DFT (r2SCAN) gives Ir₂Mg₂Sc (I4/mmm) a bulk modulus B_0 of 105 GPa. DFT (r2SCAN) gives a (112̄3)-oriented AgCu₃I₄ surface (R3m) a surface energy γ of 0.14 J/m^2. G₀W₀@r²SCAN (with r²SCAN's spin-orbit coupling added) predicts that BiNbO₄ (C2/c) has a calculated lowest direct energy gap at the G0W0 level including spin–orbit interaction of 3.74 eV and a calculated E_g,dir − E_g (G0W0+SOC) of 0.08 eV. hybrid DFT (HSE06) gives Al₃In₂O₁₂Y₃ (Ia3̄d) a calculated electronic band gap of 5.45 eV. r²SCAN+rVV10 gives AgNdTe₂ (P4̄2₁m) a V/N of 31.3 Å³/atom. r²SCAN+rVV10 predicts that O₂Te (Ia3̄) has a ΔE_f of -1.05 eV/atom. Experimentally, O2Te (P43212) has a formation enthalpy of -322.7 kJ/mol, or -1.115 eV/atom (298.15 K). DFT (r2SCAN) predicts that KAl3Si2F18 (P-3m1) has a magnetization M of 0.00 Bohr magnetons per atom. DFT (r2SCAN) gives a (100)-oriented GaPd₂Si surface (P2₁) a surface energy γ of 0.91 J/m^2. DFT (r2SCAN) gives Al₄HfLa₈O₂₄Sc₃ (P4/m) a bulk modulus B_0 of 189 GPa. r²SCAN+rVV10 gives La₄Sb₂Zn (I4̄2d) a ΔE_f of -0.94 eV/atom. DFT (r2SCAN) gives interstitial O in Ti8CrB18 (P6/mmm) an interstitial oxygen binding energy of -2.13 eV, a lattice volume expansion due to a single oxygen interstitial of 11.5 Å³ and a change in total magnetization of the cell upon insertion of one O atom of 0.32 Bohr magnetons. r²SCAN+rVV10 predicts that the (10-17) surface of Li2CaMg2ON2 (R-3m) has a surface energy γ of 1.25 J/m^2. r²SCAN+rVV10 (on a learned potential's structures, which DFT didn't relax again where its forces were small, with any size correction from that potential's own relaxations) predicts that AgTa2F12 (P-1) (remark: here with no correction for the supercell's size) has a fluorine vacancy migration energy for three-dimensional diffusion of 0.75 eV. DFT (r2SCAN) gives Ge₃K₂PS₁₁Sc₁₂ (C2) a ΔE_f of -1.85 eV/atom. DFT (r2SCAN) gives As₂CsTe₂ThY₂ (R3̄m) a V/N of 31.9 Å³/atom. DFT (r2SCAN) gives Au₁₇In₉NiSn₉ (P31m) a volumetric mass density of 11.46 g/cm³, a formation energy ΔE_cp relative to the most competing phases of 7 meV per atom, a cohesive energy per atom of 3.35 eV/atom and a density of states at the Fermi level of 0.27 per eV per atom. r²SCAN+rVV10 gives a (112)-oriented AgGeS₄TlZn surface (I4̄) a surface energy γ of 0.46 J/m^2. the study of adsorption in HSE06 (starting from r²SCAN's structures) gives the (102) surface of AgTaF6 (P42/mcm) a ΔE_ads(CO) at the HSE06 level of -0.47 eV. HSE06+D3 predicts that ClGaO (Pca2₁) has a V/N of 19.6 Å³/atom. DFT (r2SCAN) predicts that In₂Mg₆N (P4/mmm) has a volumetric mass density of 3.79 g/cm³, a formation energy ΔE_cp relative to the most competing phases of 37 meV per atom, a cohesive energy per atom of 2.52 eV/atom and a density of states at the Fermi level of 0.29 per eV per atom. hybrid DFT (HSE06) gives Cl₄GaNd (I4₁/amd) (remark: 4f levels left out) a calculated electronic band gap of 3.85 eV. DFT (r2SCAN) gives a (112)-oriented Au₃Y surface (I4/mmm) a surface energy γ of 0.81 J/m^2. hybrid DFT (HSE06) gives β-Si₂W a calculated minimum direct band gap of 1.15 eV. DFT (r2SCAN) gives rutile-type O₂Os a calculated electronic band gap of 0.00 eV.